## ThSi2 in P6/mmm
r2SCAN+rVV10 results
atomic volume: 20.3 Å^3/atom
experimental value: volume 19.35 Å³/atom (diffraction)

## CdCl2-type NiCl2 in R-3m
revTPSS results
remark: it relaxed far from the starting structure
spin moment at the Ni site: 1.53 μB
experimental value: ordered moment 2.11 μB (CdCl2 type, for Ni)

## cubic potassium cobalt fluoride
BLYP results
lattice constant a: 4.154 Å
experimental value: a = 4.08 Å (E2_1 (perovskite type))

## zinc-blende indium arsenide
DFT-HSE06 results
formation energy: -0.36 eV/atom
experimental value: formation enthalpy -57.7 kJ/mol, or -0.299 eV/atom (zincblende, 300 K)

## LuFe2O4 in R-3m
r2SCAN+U results
spin moment at the Fe site: 3.79 μB

## fluorite calcium fluoride
HSEsol results
C33: 175 GPa
C44: 36.1 GPa
C66: 36.1 GPa
experimental value: C44 33.7 GPa (cubic, single crystal), C66 33.8 GPa (fluorite, single crystal)

## monoclinic CsH₂PO₄ (cesium dihydrogen phosphate) in P2₁/m
rVV10 results
C33: 42.9 GPa
C44: 9.9 GPa
C66: 11.0 GPa

## orthorhombic silicon disulfide in Ibam
DFT-HSE06 results
theoretical VBM–CBM gap: 4.26 eV

## 9R-BaRuO3 in R-3m
RPBE results
spin moment at the Ru site: 0.80 μB

## monoclinic Mg₄₈Si₃₄O₈₅(OH)₆₂ in Pm
revPBE results
atomic volume: 10.9 Å^3/atom

## rock-salt chromium nitride
DFT-HSE06 results
spin moment at the Cr site: 2.43 μB
experimental value: ordered moment 2.4 μB (for Cr, in the orthorhombic phase below the Néel point, by neutron diffraction)

## half-Heusler zirconium nickel tin, geometry: r2SCAN
DFT-HSE06 results
theoretical VBM–CBM gap: 0.58 eV
experimental value: band gap 0.45 eV (half-Heusler, single crystal, optical reflectivity with Kramers-Kronig analysis)